Computed values

| Compound | Space group | experiment | Method | Result |
|---|---|---|---|---|
| stannite Cu2ZnGeSe4 | I-42m | a = 5.606 Å (reported as stannite, Cu/Zn disorder likely, X-ray diffraction) | PBE+D3 | lattice constant a 5.576 Å; cell parameter along the c axis 11.136 Å |
| AlV4S8 | F-43m | a = 9.688 Å (single crystal, single-crystal X-ray diffraction) | r2SCAN+D3 | lattice constant a 9.633 Å |
| BaLa2In2Se7 (barium lanthanum indium selenide) | Pbam, orthorhombic | - | PBE0 | lattice constant a 12.215 Å; length of lattice vector b 13.033 Å; cell parameter along the c axis 4.208 Å |
| 2H-MoSe2 | P6_3/mmc, hexagonal | a = 3.287, c = 12.929 Å (drysdallite) | HSEsol | lattice constant a 3.252 Å; cell parameter along the c axis 13.296 Å |